With SevenNet-0 (machine-learned potential), we obtain for InGaN2 (indium gallium nitride) (P3m1, #156) an E_form of -0.16 eV/atom.
With PET-OMat-S (machine-learned potential), we obtain for ScGaSe2Te (R3m) (remark: doubtful: it includes the strain energy of another functional's geometry) an E_form of -0.89 eV/atom.
Calculations on GaAl3O6 (R32) (R32 order with 50% unlike pairs) with SCAN (remark: doubtful: it includes the strain energy of another functional's geometry) yield an E_form of -3.07 eV/atom.
With PBE+D3(BJ), we obtain for P4S3Se3 (Cm, #8) an E_form of -0.07 eV/atom.
With PBE, we obtain for HfVS4 (C2/m) (spins ferromagnetic) (remark: doubtful: it includes the strain energy of another functional's geometry) an E_form of -1.15 eV/atom.
With PET-MAD-S 1.6 (machine-learned potential), we obtain for LiAlPF (P6_3mc, #186) an E_form of -1.37 eV/atom.
Calculations on HfZrO4 (hafnium zirconate) (Pmmn, #59) with MACE-MPA-0+D3(BJ) (machine-learned potential) yield an E_form of -3.66 eV/atom.
Calculations on LiAlZr2O6 (Pmm2) with SevenNet-l3i5 (machine-learned potential) yield an E_form of -2.76 eV/atom.
With PBEsol, we obtain for CuGaS2 (P3m1) an E_form of -0.52 eV/atom.
With PBEsol, we obtain for Sc2AlN3 (scandium aluminum nitride) (C2/m, #12) an E_form of -1.75 eV/atom.
With LDA, we obtain for zinc-blende SiGe (F-43m, #216) an E_form of 0.01 eV/atom.
With PBEsol, we obtain for In2AlGaO6 (indium aluminum gallium oxide) (Cm, #8) (remark: doubtful: it includes the strain energy of another functional's geometry) an E_form of -1.96 eV/atom.
Calculations on In4HfGeSi2O14 (Cm, #8) with WC (remark: doubtful: it includes the strain energy of another functional's geometry) yield an E_form of -2.13 eV/atom.
Calculations on MoCSi (I4mm, #107) with PBEsol yield an E_form of 0.32 eV/atom.
Calculations on tetragonal lead(II) titanate (P4mm, #99) with r²SCAN (remark: doubtful: it includes the strain energy of another functional's geometry) yield an E_form of -2.52 eV/atom. As measured, PbTiO3 (P4mm) has a formation enthalpy of -1198.7 kJ/mol, or -2.4847 eV/atom (macedonite, 298.15 K).
Calculations on Mo3ReS4Se4 (P3m1, #156) with MACE-MPA-0 (machine-learned potential) (remark: doubtful: it includes the strain energy of another functional's geometry) yield an E_form of -0.59 eV/atom.
With PBEsol, we obtain for ZnGeN2 (zinc germanium dinitride) (P2_1/c, #14) an E_form of -0.25 eV/atom.
With PBE, we obtain for Ge2ZrHfO6 (Pmm2, #25) (remark: doubtful: it includes the strain energy of another functional's geometry) an E_form of -2.30 eV/atom.
With PBE, we obtain for W2TeO9 (Cmmm, #65) an E_form of -1.67 eV/atom.
Calculations on fluorite-type cobalt disilicide with PBE yield an E_form of -0.38 eV/atom. Experimentally, it has a formation enthalpy of -24.6 kcal/mol (298 K).
With PBE, we obtain for the Mg-Fe-In compound MgFe6In6 (P6/mmm, #191) an E_form of 0.10 eV/atom.
Calculations on MgPt (R-3m) with PBE yield an E_form of -0.49 eV/atom. In the lab, MgPt (P213) shows a formation enthalpy of -157 kJ/mol (give or take 0.022, at 298 K, by solution calorimetry).
With rVV10, we obtain for WMoS2Te2 (P-6m2, #187) an E_form of -0.45 eV/atom.
With MACE-MPA-0 (machine-learned potential), we obtain for TiSi3O8 (C2) an E_form of -3.01 eV/atom.